{"compound": "monoclinic V₅S₈", "space_group": "C2/m, No. 12", "system": "+1.5% biaxial strain in the (100) plane", "method": "r2SCAN", "average volume per atom [Å3/atom]": 17.9}
{"compound": "C6H6N2OS2", "space_group": "P21", "method": "vdW-DF2", "average volume per atom [Å3/atom]": 11.9, "experiment": "volume = 11.79 Å³/atom (203 K, diffraction)"}
{"compound": "trigonal InBi₄Se₇", "space_group": "P3̄m1, No. 164", "system": "-2% biaxial strain in the (0001) plane", "method": "GFN1-xTB (tight binding)", "average volume per atom [Å3/atom]": 25.1}
{"compound": "C10H4Br4N2", "space_group": "Cc", "system": "at 2 GPa", "method": "HSE06+D3(BJ)", "average volume per atom [Å3/atom]": 13.4, "experiment": "C10H4Br4N2 (Cc) at ambient pressure: volume = 15.21 Å³/atom (110 K, diffraction)"}
{"compound": "wurtzite CdS", "space_group": "P63mc", "system": "-2% biaxial strain in the (10-10) plane", "method": "MACE-MPA-0 (machine-learned potential)", "average volume per atom [Å3/atom]": 25.9, "experiment": "unstrained CdS (P63mc): volume = 25.12 Å³/atom (diffraction)"}
{"compound": "monoclinic C₄H₂N₄S₄", "space_group": "C2/c, No. 15", "system": "at 1.5 GPa", "method": "PET-OMat-S+D3(BJ) (machine-learned potential)", "average volume per atom [Å3/atom]": 13.1, "experiment": "C4H2N4S4 (C2/c) at ambient pressure: volume = 15.05 Å³/atom (291 K, diffraction)"}
{"compound": "orthorhombic AgAlS₂", "space_group": "Pna2₁, No. 33", "system": "+1.5% uniaxial strain along [001]", "method": "r2SCAN", "average volume per atom [Å3/atom]": 21.4, "experiment": "unstrained AgAlS2 (P3m1): volume = 18.14 Å³/atom (diffraction)"}
{"compound": "rhombohedral TiRuNiSi₃", "space_group": "R3m, No. 160", "method": "r2SCAN", "average volume per atom [Å3/atom]": 14.7}
{"compound": "W2MoSe6", "space_group": "P-6m2", "system": "at 1 GPa", "method": "rev-vdW-DF2", "average volume per atom [Å3/atom]": 20.7}
{"compound": "double perovskite Ca₂LaNbO₆", "system": "+1% uniaxial strain along [001]", "method": "r2SCAN", "average volume per atom [Å3/atom]": 14.0}
{"compound": "tetragonal Zn₆LaSc", "space_group": "P4/mmm, No. 123", "method": "r2SCAN", "average volume per atom [Å3/atom]": 18.0}
{"compound": "orthorhombic Y₆Rh₂Al₅InGe₄", "space_group": "Amm2, No. 38", "method": "HSE06", "average volume per atom [Å3/atom]": 19.9}
{"compound": "tetragonal CsNaBr₂", "space_group": "P4/nmm, No. 129", "system": "-0.75% biaxial strain in the (001) plane", "method": "r2SCAN", "average volume per atom [Å3/atom]": 37.8}
{"compound": "hexagonal HfN", "space_group": "P6̄2m, No. 189", "system": "-3% biaxial strain in the (0001) plane", "method": "r2SCAN", "average volume per atom [Å3/atom]": 12.1, "experiment": "unstrained HfN (Fm-3m): volume = 11.53 Å³/atom (diffraction)"}
{"compound": "trigonal NbMo₃Se₆Te₂", "space_group": "P3m1, No. 156", "method": "rev-vdW-DF2", "average volume per atom [Å3/atom]": 22.0}
{"compound": "hexagonal Pd₂Sn₃", "space_group": "P6₃/mmc, No. 194", "system": "-3% biaxial strain in the (10-10) plane", "method": "r2SCAN", "average volume per atom [Å3/atom]": 21.0}